Al<sub>2</sub>Ta<sub>3</sub>Hf<sub>3</sub>C<sub>4</sub> (space group P3m1, No. 156)
functional: DFT (PBEsol)
formation energy per atom: -0.7 eV per atom

WTiCN (space group R3m, No. 160)
functional: r2SCAN meta-GGA
remark: doubtful: it includes the strain energy of another functional's geometry
formation energy per atom: -0.8 eV per atom

Mo<sub>3</sub>WSe<sub>4</sub>Te<sub>4</sub> (space group Imm2, No. 44)
functional: rev-vdW-DF2
remark: doubtful: it includes the strain energy of another functional's geometry
formation energy per atom: -0.4 eV per atom

AlBNAs (space group Cm, No. 8)
functional: rev-vdW-DF2
formation energy per atom: -0.3 eV per atom

RhO2 (space group I41/amd)
functional: r2SCAN meta-GGA
remark: doubtful: it includes the strain energy of another functional's geometry
formation energy per atom: -0.8 eV per atom
experimental value: RhO2 (P42/mnm): formation enthalpy -244.9 kJ/mol (powder, 298.15 K, solid-state EMF cell)

Cs2BrI (space group P4/mmm)
functional: DFT (PBE)
formation energy per atom: -1.7 eV per atom

2H-ScCuO<sub>2</sub>
functional: DFT (PBEsol)
formation energy per atom: -2.4 eV per atom

PdCoFe<sub>2</sub> (space group Cmmm, No. 65)
functional: PET-OMat-S (machine-learned potential)
formation energy per atom: 0.0 eV per atom

Ta<sub>6</sub>CN<sub>2</sub> (space group P312, No. 149)
functional: DFT (PBEsol)
formation energy per atom: -1.0 eV per atom

GePb<sub>5</sub>C<sub>5</sub>Sn (space group Cm, No. 8)
functional: DFT-LDA
formation energy per atom: 1.2 eV per atom

SnMgO<sub>2</sub> (space group P4/nmm, No. 129)
functional: vdW-DF-cx
formation energy per atom: -1.9 eV per atom

GaAlV<sub>2</sub>O<sub>6</sub> (space group R3, No. 146)
functional: PW91
remark: doubtful: it includes the strain energy of another functional's geometry
formation energy per atom: -2.4 eV per atom

Ga<sub>8</sub>As<sub>5</sub>Sb<sub>3</sub> (space group Cm, No. 8)
functional: PBE+D3
remark: doubtful: it includes the strain energy of another functional's geometry
formation energy per atom: -0.3 eV per atom

Au<sub>5</sub>In<sub>3</sub>O<sub>4</sub> (space group C2/m, No. 12)
functional: revTPSS
remark: doubtful: it includes the strain energy of another functional's geometry
formation energy per atom: -0.1 eV per atom

C15 Al<sub>2</sub>La
functional: DFT (PBEsol)
formation energy per atom: -0.5 eV per atom
experimental value: formation enthalpy -36 kcal/mol (298 K)

NbInO<sub>3</sub> (space group R32, No. 155)
functional: DFT (PBE)
formation energy per atom: -1.9 eV per atom